First-principles data

orthorhombic CPtSiSn (Pmm2) by MACE-MPA-0 (machine-learned potential) → volume 17.2 Å^3/atom
hexagonal AsKNaRb (P6$_{3}$mc) by DFT-HSE06 → volume 34.6 Å^3/atom
Co3AgAl4 (P4/mmm) by PET-MAD-S 1.6 (machine-learned potential) → volume 12.5 Å^3/atom
tetragonal LaSb (P4/mmm) by DFT (LDA) → volume 29.4 Å^3/atom; vs measured: LaSb (Fm-3m): volume = 33.93 Å³/atom (diffraction)
tetragonal Cu$_{3}$FeTa$_{4}$ (P4/mmm) by DFT-HSE06 → volume 14.8 Å^3/atom
monoclinic Mo$_{2}$NbS$_{8}$V (P2/m) by DFT-r2SCAN → volume 17.7 Å^3/atom
trigonal ordered Hg$_{0.375}$Zn$_{0.625}$S$_{0.75}$Se$_{0.25}$ (P3m1), biaxial ε$_{∥}$ = -0.8%, (0001) plane by Stillinger-Weber (force field) → volume 22.1 Å^3/atom
MoGa2 (P6222), -0.75% biaxial strain in the (0001) plane by PET-OMat-S (machine-learned potential) → volume 17.8 Å^3/atom
Fe2Co2Al3Si (P4/mmm), P4/mmm order with 17% unlike pairs by DFT-PBEsol → volume 11.1 Å^3/atom
tetragonal Al$_{3}$Fe$_{4}$Mn (P4/mmm), under uniaxial strain of +2% in the [001] direction by DFT (LDA) (remark: doubtful) → volume 10.9 Å^3/atom
chalcopyrite AgGaSe$_{2}$ by WC → volume 24.7 Å^3/atom; vs measured: volume = 24.26 Å³/atom (diffraction)
monoclinic Nb$_{7}$V$_{2}$ (C2/m), external pressure of 2 GPa by DFT-PBEsol → volume 16.4 Å^3/atom
As3N5 (C2/c) by DFT-HSE06 → volume 15.2 Å^3/atom
rhombohedral ordered Si$_{0.375}$Ge$_{0.625}$ (R3m) by DFT-PBEsol → volume 21.7 Å^3/atom
monoclinic AuLaS$_{2}$ (Pc) by DFT-PBEsol → volume 27.4 Å^3/atom
SnTe (Pnma), +0.8% biaxial strain in the (100) plane by r2SCAN+rVV10 → volume 32.8 Å^3/atom; vs measured: unstrained SnTe (Fm-3m): volume = 31.55 Å³/atom (diffraction)
tetragonal HfO$_{3}$Sr (I4/mcm), under uniaxial strain of +0.75% in the [110] direction by SCAN+rVV10 → volume 13.5 Å^3/atom
tetragonal Ag$_{4}$Lu (I4/m) by r2SCAN+rVV10 → volume 18.3 Å^3/atom; vs measured: volume = 18.50 Å³/atom (diffraction)
Ca2V2Ni11Pd (I4/mmm) by PET-OMAD-S (machine-learned potential) → volume 12.4 Å^3/atom
orthorhombic Br$_{3}$F (Cmc2$_{1}$) by optPBE-vdW → volume 28.8 Å^3/atom
wolframite-type NiMoO4 (P2/c), +1.6% uniaxial strain along [010] by DFT-HSE06 → volume 10.7 Å^3/atom
tetragonal Al$_{2}$CuNi (P4/mmm), biaxial ε$_{∥}$ = +1%, (001) plane by DFT (LDA) → volume 12.0 Å^3/atom
rhombohedral B$_{2}$PbS$_{6}$Sr (R$\bar{3}$) by BLYP → volume 27.2 Å^3/atom
trigonal CoPt (P$\bar{3}$m1), biaxial ε$_{∥}$ = +0.5%, (0001) plane by DFT-PBEsol → volume 13.1 Å^3/atom; vs measured: unstrained CoPt (P4/mmm): volume = 13.34 Å³/atom (diffraction)